Calculated properties

Nd2AlGaO6 (R-3) (-1.5% biaxial strain in the (0001) plane) was studied in DFT (PBEsol), where its volume equals 10.7 Å³ per atom. zincblende SiGe (No. 216) was studied in DFT-LDA, where its energy relative to the I-4m2 structure equals -279.8 meV/atom. Within SevenNet-0 (machine-learned potential), GaAs (uniaxial [110] strain of +3%) is found to have a volume of 24.1 Å³ per atom. As measured, unstrained GaAs (F-43m) has a volume of 22.59 Å³/atom (diffraction). Hf3Bi2S3 (No. 189) was studied in revPBE, where its density of states within about 0.2 eV of the Fermi level equals 0.238 states/eV per atom. Within DFT (PBE), Be2AlN2Cl (No. 187) (remark: without LO-TO splitting) is found to have a top optical phonon of 840 cm⁻¹. rocksalt NaF (at 4 GPa) was studied in r2SCAN meta-GGA, where its calculated band gap equals 7.78 eV. As measured, NaF (Fm-3m) at ambient pressure has a band gap of 11.5 eV (approximate value). Within DFT (PBE), Ruddlesden-Popper Sr2SnO4 (I4/mmm) is found to have a calculated band gap of 2.93 eV. Experiment gives Sr2SnO4 (Cmce) an optical gap of 4.6 eV (roughly, at an unstated temperature, by optical absorption). Pd2SeTe (No. 187) (biaxially strained by +2% in the (11-20) plane) was studied in DFT (PBE), where its lattice constant a equals 4.093 Å, its lattice constant c equals 5.839 Å, its density equals 8.437 g/cm³, its mean distance to the nearest neighbour equals 2.719 Å, its shortest distance from Pd to its first shell of neighbours equals 2.708 Å and its longest distance from Pd to its first shell of neighbours equals 2.970 Å. In4Ga2PNAs4 (No. 21) was studied in DFT (PBE), where its calculated band gap equals 0.00 eV. Within WC, SnSi3 (No. 160) is found to have a volume of 23.3 Å³ per atom. Within r2SCAN meta-GGA, Ga3Al4P7 (No. 160) (R3m atomic arrangement with 43% mixed pairs) is found to have an energy of formation of -0.65 eV per atom. Within GW (G₀W₀@PBE), wurtzite BP (P63mc) (+2% biaxial strain in the (0001) plane) is found to have a calculated band gap of 1.81 eV. As measured, unstrained BP (F-43m) has a band gap of 2.0 eV (300 K). Within PW91, a 2D slab of SnSeTe (isotropic in-plane strain of +1.2%) is found to have a calculated band gap of 0.00 eV. Eu2Zn15Ge2 (No. 166) was studied in PBE+U, where its energy of formation equals -0.17 eV per atom. SiC (No. 160) was studied in MS2 (remark: doubtful: it includes the strain energy of another functional's geometry), where its energy of formation equals -0.11 eV per atom. In the lab, SiC (phase not stated) shows a formation enthalpy of -65.3 kJ/mol, or -0.338 eV/atom (298 K). CrMoC (No. 156) (with the lattice vectors of HfMoC) was studied in DFT (PBE), where its net moment equals 0.41 μB per atom.